First-principles data

Crystal	Symmetry	System	expt.	Functional	Theoretical band gap [eV]
monoclinic MgWO4	-	+1.6% isotropic strain within the (001) plane	unstrained MgWO4 (wolframite, monoclinic, P2/c): band gap = 4.06 eV	r2SCAN+rVV10	3.78
potassium magnesium gold selenide (KMgAuSe2)	P2/c	-	-	GW (G0W0@r2SCAN)	3.56